Computed values

When PbNi2GeO6 (R3, rhombohedral) is calculated with r²SCAN+U shifted to the HSE06 gap, the static refractive index n(0) is 2.31, the ε_∞ is 5.32, the refractive index at 589 nm is 2.51, the optical birefringence (λ → ∞) is 0.054, the birefringence value (Δn) at λ = 589 nm is 0.033 and the lowest photon energy with direct absorption coefficient α_dir ≥ 1 μm⁻¹ is 1.89 eV.
We ran r2SCAN on Rb2TiHF7 (P21/m, monoclinic) and found that its formation energy from the elements is -3.20 eV/atom.
When silver zinc phosphate (I-4, tetragonal) is calculated with HSE06, the calculated smallest direct gap is 4.31 eV and the calculated E_gap with SO coupling is 3.72 eV.
When LuCr4Cm3O12 (Pm, monoclinic) is calculated with r²SCAN+U, the maximum local spin magnetic moment μ_spin within a sphere is 6.35 Bohr magnetons.
We ran r²SCAN+U on Ba3Cr2PuO9 (barium chromium plutonium oxide) (P-3m1, trigonal) and found that its cell volume per atom is 13.5 Å^3/atom.
When Rb6Br2Cl3F (C2/m, monoclinic) is calculated with r²SCAN+rVV10, the avg. Bader charge (Rb) is 0.85 e, the avg. Bader charge (Br) is -0.82 e, the avg. Bader charge (Cl) is -0.85 e and the avg. Bader charge (F) is -0.90 e.
When the Sr-Ca-Zn compound SrCa5Zn6 (Cmmm, orthorhombic) is calculated with r2SCAN, the optical reflectivity R at 450 nm is 58 %, the optical reflectivity R at 550 nm is 57 %, the optical reflectivity R at 633 nm is 46 % and the optical reflectivity R at 650 nm is 44 %.
When SrPbCl4 (strontium lead chloride) (I41/amd, tetragonal) is calculated with r²SCAN+rVV10, the E_hull is 20 meV/atom, the cohesive energy E_c is 3.89 eV/atom, the mass per unit volume is 4.31 g/cc and the spin-orbit-corrected formation energy per atom is -2.122 eV/atom.
When ZrO2 (Pbca) is calculated with r2SCAN, the avg. Bader charge (Zr) is 2.70 e and the avg. Bader charge (O) is -1.35 e.
Experiment gives U2Ni21B6 (Fm-3m) a volume of 10.40 Å³/atom (diffraction). We ran r2SCAN on U2Ni21B6 (uranium nickel boride) (Fm-3m, cubic) and found that its cell volume per atom is 10.1 Å^3/atom.
We ran r2SCAN on ScInF6 (scandium indium fluoride) (R-3, rhombohedral) and found that its stiffness matrix element C15 is -1.6 GPa.
When Y4SiTe3 (P2/c, monoclinic) is calculated with r²SCAN+rVV10, the maximum ρλ over the transport axes is 38.2 ×10⁻¹⁶ Ω m².